At the PBE level, hexagonal FeNb2TaC2 (P63/mmc) shows a net spin moment of 0.00 μB per atom. At the RPBE level, Na6ZnGa2 (C2/m) (on the lattice of Na6ZnSn2) shows a N(E) within ~0.2 eV of EF of 0.540 states/eV per atom. According to PBE, trigonal AlGaN2 (P3m1) (+0.75% uniaxial strain parallel to [0001]) has a calculated Eg^dir of 2.479 eV. According to GFN1-xTB (tight binding), a 2D form of ZrSSe (isotropic in-plane strain of -1.6%) has a directionally averaged hole effective mass (harmonic mean) of 0.444 m0, a strain energy per atom of 4.507 meV per atom and an average in-plane stress σ2D (+ tensile, − compressive) of -1.097 N/m. According to LDA, orthorhombic GeSiCSn (Pmm2) (remark: doubtful: it includes the strain energy of another functional's geometry) has a heat of formation of 0.45 eV/atom. According to PET-MAD-S 1.6 (machine-learned potential), tetragonal GaH2F (P4/mmm) has an average volume per atom of 11.3 A^3/atom. According to MACE-MPA-0 (machine-learned potential), trigonal ZrWC2 (P3m1) has a Voigt–Reuss–Hill shear modulus of 25.21 GPa, a Young's modulus E in the Hill approximation of 72.46 GPa, a c11 of 249.2 GPa, a c12 of 238.7 GPa, a c13 of 140.8 GPa and a c33 of 227.5 GPa. According to r2SCAN, monoclinic Ni2PdPtSi4 (Pm) (+1.5% uniaxial strain parallel to [010]) has a N(E) within ~0.2 eV of EF of 0.218 states/eV per atom. At the HSE06 level, PbHfO3 (Pm-3m) (on the lattice of PbTiO3) shows a calculated Eg^dir of 3.486 eV. Experiment gives unstrained PbHfO3 (perovskite, Pbam) a band gap of 3.4 eV (optical measurement). According to PBE+U, orthorhombic ZrFeCsO4 (Imm2) has a heat of formation of -2.63 eV/atom. At the PET-OMAD-S (machine-learned potential) level, orthorhombic TaNbSi4 (F222) shows a heat of formation of -0.62 eV/atom. According to LDA, monoclinic PtSnS4 (P2/m) (-2% equibiaxial strain in (100)) has a calculated Eg^dir of 1.251 eV. According to MACE-MPA-0 (machine-learned potential), tetragonal Co8Mo3Ti (P-4m2) has a K0 of 181 GPa. At the PET-OMat-S (machine-learned potential) level, tetragonal ScLi5N2Te (P4/mmm) shows a K0 of 50 GPa. According to rev-vdW-DF2, alpha-NaN3 has a conduction-band effective mass of 1.03 m0. At the PBE level, TiMo3S8 (P-6m2) shows a N(E) within ~0.4 eV of EF of 0.126 states/eV per atom.